Simulation summary

SCAN gives PdNi (P-6m2, No. 187) ((10-10) plane strained biaxially by +1.5%) (remark: doubtful: the cells may be in different spin or electronic states, so their differences needn't come from the stated change) a net magnetic moment μ of 0.62 μB per atom.
SCAN gives Fe3GeS4O (P-6m2) a net magnetic moment μ of 1.33 μB per atom.
DFT (PBE) predicts that La3FeAl2O9 (P-3m1, No. 164) (remark: doubtful) has a net magnetic moment μ of 0.33 μB per atom.
vdW-DF predicts that manganese phosphorus trisulfide (C2/m, No. 12) has a net magnetic moment μ of 0.00 μB per atom.
DFT (PBE) gives an ultrathin sheet of VSnSe4 (remark: doubtful) a net magnetic moment μ of 0.13 μB per atom.
DFT (PBE) gives L12 Ni3Fe (ε_[001] = -0.5%, uniaxial) a net magnetic moment μ of 1.17 μB per atom. In experiments on unstrained Ni3Fe (Cu3Au type, Pm-3m), the saturation moment per atom is 1.2 μB (0 K, ordered state).
DFT-LDA gives spinel mercury chromium sulfide a net magnetic moment μ of 0.85 μB per atom. Experiment gives it a saturation moment per atom of 0.8571 μB (2 K, SQUID magnetometry).
DFT (PBE) gives La3Ni2Ga2 (Pbcm, No. 57) a net magnetic moment μ of 0.00 μB per atom.
DFT (PBEsol) gives Ta4Co7Ni (C2/m, No. 12) a net magnetic moment μ of 0.08 μB per atom.
r2SCAN meta-GGA gives MnFe2Pd4Pt5 (Pmm2, No. 25) a net magnetic moment μ of 1.17 μB per atom.
LDA (VWN) gives FeNiB (Ima2, No. 46) a net magnetic moment μ of 0.63 μB per atom.
DFT (PBE) gives Li2Mn3SbO8 (C2/m, No. 12) a net magnetic moment μ of 0.28 μB per atom.